{"formula": "h-boron nitride", "case": "+2% (0001) biaxial strain", "xc": "GLLB-SC", "remark": "doubtful", "hole effective mass m_h* harmonically averaged over directions [m_0]": 1.084}
{"formula": "27R-SiC", "sg": "R3m", "case": "-2.4% biaxial strain in the (0001) plane", "lab value": "unstrained SiC (α, P63mc): hole mass 1 m_e (weighted average)", "xc": "GFN1-xTB (tight binding)", "hole effective mass m_h* harmonically averaged over directions [m_0]": 1.098}
{"formula": "tetragonal BaCaSn2O6", "sg": "P4/mmm", "xc": "PBE", "remark": "doubtful", "hole effective mass m_h* harmonically averaged over directions [m_0]": 1.073}
{"formula": "MgS", "sg": "P63mc", "case": "+3% biaxial strain in the (0001) plane", "xc": "PBEsol", "hole effective mass m_h* harmonically averaged over directions [m_0]": 0.646, "energy relative to the unstrained structure [meV/atom]": 12.09, "average in-plane normal stress (+ tensile, − compressive) [GPa]": 2.808}
{"formula": "monoclinic Y2SiGeO7", "sg": "Cm", "case": "uniaxial strain ε = -1% along [010]", "xc": "r2SCAN", "remark": "doubtful", "hole effective mass m_h* harmonically averaged over directions [m_0]": 2.703}
{"formula": "rhombohedral GaBN2", "sg": "R3m", "case": "under 20 GPa pressure", "xc": "r2SCAN", "hole effective mass m_h* harmonically averaged over directions [m_0]": 0.609}
{"formula": "orthorhombic TaVO5", "sg": "Pnma", "case": "-2.4% (001) biaxial strain", "xc": "r2SCAN", "remark": "doubtful", "hole effective mass m_h* harmonically averaged over directions [m_0]": 1.870}
{"formula": "monoclinic magnesium metagermanate (MgGeO3)", "sg": "C2/m", "xc": "r2SCAN+D3(BJ)", "hole effective mass m_h* harmonically averaged over directions [m_0]": 2.992}
{"formula": "GaSc3O6", "sg": "R3", "case": "+2% biaxial strain in the (0001) plane, other dimensions held", "xc": "PBEsol", "hole effective mass m_h* harmonically averaged over directions [m_0]": 1.199, "energy relative to the unstrained structure [meV/atom]": 12.25, "average in-plane normal stress (+ tensile, − compressive) [GPa]": 9.046}
{"formula": "cubic calcium titanate", "xc": "PBE", "remark": "doubtful", "hole effective mass m_h* harmonically averaged over directions [m_0]": 1.175}
{"formula": "InAl2GaO6", "sg": "R3", "case": "+1% biaxial strain in the (0001) plane", "xc": "PBE", "remark": "doubtful", "hole effective mass m_h* harmonically averaged over directions [m_0]": 1.797}
{"formula": "chalcopyrite copper aluminum disulfide", "case": "uniaxial [100] strain of +4.5%, laterally clamped", "lab value": "unstrained CuAlS2 (I-42d): hole mass 1.1 m_e (single crystal, heavy holes, topmost valence band V1, from exciton translation mass 1.0-1.3, exciton reflectivity analysis)", "xc": "PBE", "hole effective mass m_h* harmonically averaged over directions [m_0]": 0.755, "uniaxial tensile stress (negative in compression) [GPa]": 4.493}
{"formula": "monoclinic Bi5Sb3Te12", "sg": "Pm", "xc": "PBEsol", "hole effective mass m_h* harmonically averaged over directions [m_0]": 0.138}
{"formula": "monoclinic GaAlO3", "sg": "Cm", "case": "-1.6% (001) biaxial strain", "xc": "PBE", "hole effective mass m_h* harmonically averaged over directions [m_0]": 3.342, "energy relative to the unstrained structure [meV/atom]": 6.075, "average in-plane normal stress (+ tensile, − compressive) [GPa]": -5.547}
{"formula": "trigonal ScGe2SbTe5", "sg": "P3m1", "xc": "r2SCAN", "hole effective mass m_h* harmonically averaged over directions [m_0]": 0.110}
{"formula": "trigonal lanthanum scandate (LaScO3)", "sg": "P-3m1", "xc": "PBEsol", "hole effective mass m_h* harmonically averaged over directions [m_0]": 3.490}
{"formula": "monoclinic Hf3Ge2SiN8", "sg": "Pm", "xc": "r2SCAN", "remark": "doubtful", "hole effective mass m_h* harmonically averaged over directions [m_0]": 1.479}
{"formula": "WS2", "sg": "P63/mmc", "case": "+1.5% uniaxial strain along [1-100]", "lab value": "WS2 (single layer, P63/mmc): hole mass 0.4 m_e (monolayer, film, 110 K, ARPES)", "xc": "PBE+D3(BJ)", "hole effective mass m_h* harmonically averaged over directions [m_0]": 0.611, "energy relative to the unstrained structure [meV/atom]": 2.817, "uniaxial tensile stress (negative in compression) [GPa]": 3.497}
{"formula": "tetragonal CaZnO2", "sg": "I4_1/amd", "xc": "LDA", "remark": "doubtful", "hole effective mass m_h* harmonically averaged over directions [m_0]": 1.151}
{"formula": "tetragonal HfSn3O8", "sg": "P-42m", "xc": "revPBE", "remark": "doubtful", "hole effective mass m_h* harmonically averaged over directions [m_0]": 1.995}
{"formula": "trigonal CdHgZn2S4", "sg": "P3m1", "xc": "PBE", "hole effective mass m_h* harmonically averaged over directions [m_0]": 0.309}
{"formula": "MgZn2Se3", "sg": "P3m1", "xc": "PBE", "hole effective mass m_h* harmonically averaged over directions [m_0]": 0.300, "Hill-averaged shear modulus G_H [GPa]": 20.27, "Hill Young's modulus E_H [GPa]": 53.90, "c11 [GPa]": 83.89, "c12 [GPa]": 38.90}
{"formula": "orthorhombic KIn2Cl3", "sg": "Immm", "xc": "PBE", "remark": "doubtful", "hole effective mass m_h* harmonically averaged over directions [m_0]": 0.621}
{"formula": "Al2Ge4O11", "sg": "P-1", "xc": "rev-vdW-DF2", "hole effective mass m_h* harmonically averaged over directions [m_0]": 3.216}
{"formula": "antifluorite Li2S", "sg": "Fm-3m", "xc": "PBE+D3", "hole effective mass m_h* harmonically averaged over directions [m_0]": 0.711}
{"formula": "Al3B5N8", "sg": "Amm2", "case": "at 4 GPa", "xc": "r2SCAN+D3(BJ)", "remark": "doubtful", "hole effective mass m_h* harmonically averaged over directions [m_0]": 1.079}
{"formula": "In2Al3As5", "sg": "R3m", "case": "-4.5% biaxial strain in the (0001) plane", "xc": "PBEsol", "hole effective mass m_h* harmonically averaged over directions [m_0]": 0.144, "energy relative to the unstrained structure [meV/atom]": 46.93, "average in-plane normal stress (+ tensile, − compressive) [GPa]": -7.060}
{"formula": "monoclinic InZnSiN3", "sg": "Cc", "case": "+1.2% (001) biaxial strain", "xc": "PBEsol", "hole effective mass m_h* harmonically averaged over directions [m_0]": 0.812, "energy relative to the unstrained structure [meV/atom]": 3.589, "average in-plane normal stress (+ tensile, − compressive) [GPa]": 4.125}
{"formula": "SnGe2C3", "sg": "Imm2", "xc": "PBE", "hole effective mass m_h* harmonically averaged over directions [m_0]": 0.324}
{"formula": "trigonal MgZn2S2Se", "sg": "P3m1", "xc": "LDA", "hole effective mass m_h* harmonically averaged over directions [m_0]": 0.332}
{"formula": "Ga2Al2SiO8", "sg": "Cm", "xc": "r2SCAN", "hole effective mass m_h* harmonically averaged over directions [m_0]": 3.726}
{"formula": "trigonal Sn2Pt2S7Se", "sg": "P3m1", "case": "under biaxial strain of -2.25% in the (0001) plane, other dimensions fixed", "xc": "PBE+D3(BJ)", "hole effective mass m_h* harmonically averaged over directions [m_0]": 1.238, "energy relative to the unstrained structure [meV/atom]": 14.40, "average in-plane normal stress (+ tensile, − compressive) [GPa]": -5.187}